Compound & Symmetry & Theory & Cell volume per atom [A^3/atom] & expt. \\
\hline
Cs3AgTe2 & R-3c & r²SCAN & 53.6 & - \\
intermetallic NbMnBe & P$\bar{6}$2m, no. 189 & r²SCAN & 12.9 & - \\
CsAg2Br3 & Cmcm & r²SCAN+rVV10 & 32.8 & - \\
magnesium palladium bromide (MgPdBr$_6$) & R3, no. 146 & r²SCAN+rVV10 & 27.4 & - \\
indium ruthenium oxide (In$_6$RuO$_{12}$) & R$\bar{3}$, no. 148 & r²SCAN & 12.2 & - \\
chromium rhodium nitride (Cr$_3$RhN) & Pm$\bar{3}$m, no. 221 & r²SCAN & 12.1 & - \\
CrNiRh & P4mm & r²SCAN & 12.5 & - \\
Cs$_2$TeAt$_4$I$_2$ & I4/mmm, no. 139 & r²SCAN+rVV10 & 46.3 & - \\
lithium cyanide & I4mm, no. 107 & r²SCAN & 13.1 & LiCN (Pnma): volume 17.69 Å³/atom (diffraction) \\
rubidium cadmium antimonide (RbCdSb) & P4/nmm, no. 129 & r²SCAN+rVV10 & 33.6 & - \\
sodium copper silicide (NaCu$_4$Si$_2$) & R$\bar{3}$m, no. 166 & r²SCAN+rVV10 & 15.2 & - \\
Lu$_2$CuPS$_2$ & R3m, no. 160 & r²SCAN & 20.0 & - \\
antiperovskite Mn$_3$PdN & - & GGA-PBE & 12.0 & volume 12.60 Å³/atom (diffraction) \\
lanthanum gold germanide (LaAuGe) & P6$_3$/mmc, no. 194 & GGA-PBE & 24.3 & LaAuGe (P63mc): volume 23.45 Å³/atom (diffraction) \\
manganese(II) oxide & Pm$\bar{3}$n, no. 223 & r²SCAN+U & 16.3 & MnO (Fm-3m): volume 10.98 Å³/atom (diffraction) \\
chromium fluoride (Cr$_5$F$_{13}$) & P$\bar{1}$, no. 2 & r²SCAN+U & 12.7 & - \\
NiMnF6 & Fm-3m & GGA-PBE & 13.8 & - \\
strontium lutetium copper telluride (SrLuCuTe$_3$) & Cmcm, no. 63 & HSE06 & 29.3 & - \\
rubidium telluride (Rb$_2$Te$_3$) & Immm, no. 71 & r²SCAN+rVV10 & 39.0 & Rb2Te3 (Pnma): volume 40.83 Å³/atom (diffraction) \\
hexagonal Laves phase YRu$_2$ & - & GGA-PBE & 17.9 & - \\
hexagonal beryllium nitride & - & HSE06 & 6.7 & Be3N2 (Ia-3): volume 6.75 Å³/atom (diffraction) \\
copper(I) sulfide & C2/c, no. 15 & r²SCAN & 16.3 & Cu2S (P43212): volume 15.02 Å³/atom (diffraction) \\
wurtzite cobalt(II) oxide & P6$_3$mc, no. 186 & r²SCAN & 11.5 & CoO (Fm-3m): volume 9.71 Å³/atom (diffraction) \\
calcium zinc oxysulfide & P6$_3$mc, no. 186 & HSE06 & 17.5 & - \\